First-principles data

PdIn intermetallic (C2/m, No. 12) / HSE06 / formation energy -0.69 eV/atom; vs experimental value: PdIn (Pm-3m): formation enthalpy -122.8 kJ/mol (powder, 320 K, liquid-tin solution calorimetry)
MnPt₂ intermetallic (I4₁/amd, No. 141) / PBEsol / formation energy -0.35 eV/atom
NbAs (niobium arsenide) (Cmcm, No. 63) / mBEEF (remark: doubtful: it includes the strain energy of another functional's geometry) / formation energy -0.68 eV/atom
lithium magnesium cobalt nitride (Li₂MgCoN₂) (R3m, No. 160) / r2SCAN (remark: not the ground state; doubtful) / formation energy -0.48 eV/atom